Computed values

Formula; Symmetry; System; measured; Theory; Remark; Result
Sr3HfNb2O9; P4/mmm; neutral Nb-site vacancy (VNb), 30-atom cell, from the pure elements; -; PET-OMAD-S (machine-learned potential); -; defect formation energy 5.35 eV
BaGeAs2; I-42d; -; -; GAM; doubtful: the gap is so narrow that the bands may be inverted; conduction-band effective mass 0.34 m_e
Zr3IrRhAuZn3; P3; -; -; r2SCAN; -; "unit-cell edge length a 7.277 Å; c-axis lattice parameter 3.389 Å"
BaAuGe2; Cmcm; (001) facet, 8.9 Å film; -; r2SCAN; -; specific surface energy 0.71 J/m²
TaNi2Ge3; P4/mmm; -; -; BEEF-vdW; -; near-Fermi-level density of states (DOS, window half-width ≈ 0.4 eV) 0.576 states/eV per atom
MnNiS4; C2/m; -; -; rVV10; -; "near-Fermi-level density of states (DOS, window half-width ≈ 0.2 eV) 0.385 states/eV per atom; DOS spin polarization near E_F -35.23 %; VRH shear modulus G 25.71 GPa; Hill-averaged Young's modulus 65.98 GPa; largest local magnetic moment (spin contribution) 2.626 Bohr magnetons; isotropic Poisson ratio (VRH) 0.283"
SrCuAs; P63/mmc; (11-20) facet, 4.2 Å film; -; WC; -; electron affinity χ 2.03 eV
Pd4GeSe8; I-4m2; -; -; r²SCAN+rVV10; -; near-Fermi-level density of states (DOS, window half-width ≈ 0.4 eV) 0.528 states/eV per atom
scandium(III) telluride (Sc2Te3); P21/m; (010) facet, 10.1 Å film; -; HSE12s; -; computed band gap E_g 1.43 eV
δ′-dititanium nitride; -; Ti-site Si (SiTi), 1 in 20; -; SCAN+rVV10; -; near-Fermi-level density of states (DOS, window half-width ≈ 0.4 eV) 0.469 states/eV per atom
PtCu4; -; (001) film, about 7 Å thick, with Co for the outermost Cu; -; PBEsol+DMFT; -; "largest local d moment surviving at long times in the paramagnet 1.743 Bohr magnetons; largest instantaneous d-shell magnetic moment 1.903 Bohr magnetons"
TiV5; C2/m; (110) facet, 14.5 Å film; -; HSEsol; doubtful: it includes the strain energy of another functional's geometry; specific surface energy 2.55 J/m²
ordered CrSeCl0.5I0.5; Pmm2; two-dimensional crystal, 1 layer; -; HSE06; doubtful; VBM depth below vacuum 6.69 eV
ordered In0.25Ga0.75N; Pmm2; neutral Ga-site vacancy (VGa) (site 1 of 2), 32-atom cell; In0.25Ga0.75N (alloy, wurtzite, P63mc): band gap 2.71 eV (film, spectroscopic ellipsometry); optB88-vdW; -; "computed largest gap near E_F 0.628 eV; computed energy gap between occupied and unoccupied states 0.079 eV"
CuAlSTe; Cc; -; -; r2SCAN; -; "harmonic average of the effective mass of holes over crystal directions 0.434 m_e; VRH shear modulus G 32.25 GPa; Hill-averaged Young's modulus 83.80 GPa; isotropic Poisson ratio (VRH) 0.299; polycrystalline longitudinal sound velocity 4.930 km s⁻¹; aggregate shear-wave velocity V_S 2.640 km s⁻¹"
TaNb2W5; I4/mmm; Ta-site Sc (ScTa), 1 in 4; -; r²SCAN-L; -; near-Fermi-level density of states (DOS, window half-width ≈ 0.4 eV) 0.658 states/eV per atom